Calculated properties

Formula	Symmetry	experiment	Method	E_form [eV/atom]
GaAlS3	Cc	-	HSE06	-0.99
orthorhombic HfSnO3	Amm2	-	r²SCAN+rVV10	-2.72
Ni3Sn-type LaAl3	-	formation enthalpy -176 kJ/mol (powder, direct calorimetry)	r²SCAN	-0.48
orthorhombic NbWMo	Fmm2	-	r²SCAN	-0.06
triclinic Sr8Pa3RuF44	P1	-	r²SCAN	-3.30
monoclinic Sc6SiS5	C2/m	-	r²SCAN+rVV10	-1.95
orthorhombic Ca2GaPN4	Pmn21	-	r²SCAN	-0.95
orthorhombic SrAgGe2	Pnma	-	r²SCAN	-0.43
tetragonal CaLa2S4	I-42d	-	r²SCAN	-2.49
orthorhombic Cs2CaSe2	Ibam	-	r²SCAN+rVV10	-1.67
tetragonal LaBiOS2	-	-	HSE06+D3	-1.92
trigonal CuScS2	P3m1	-	r²SCAN	-1.50
Sr3Al2O6	R-3	Sr3Al2O6 (Pa-3): formation enthalpy -3544.7 kJ/mol (298 K)	r²SCAN	-3.20
CaAl2O4	P21/c	formation enthalpy -2323 kJ/mol, or -3.4394 eV/atom (298 K)	SCAN	-3.36
rhombohedral Sr24Nb15TeO64	R3m	-	r²SCAN	-3.07
Mg3NF3	Pmmm	-	HSE06	-2.60
cubic RaZrO3	Pm-3m	-	r²SCAN	-3.52
Sr16Y7Bi8SiO48	P-1	-	r²SCANh	-2.60
tetragonal Zr2Ir	I4/mcm	-	r²SCAN+rVV10	-0.71
monoclinic Mn16SbO31	Cm	-	r²SCAN+U	-1.77
tetragonal Ni31Ga	I4/mmm	-	r²SCAN	-0.03
tetragonal Sm4Cu5P7	I-42m	-	r²SCAN+rVV10	-0.94
CuAu-I ordered InGaAs2	P-4m2	-	HSE06	-0.38
monoclinic ThCu2Ge2	C2/m	-	r²SCAN	-0.52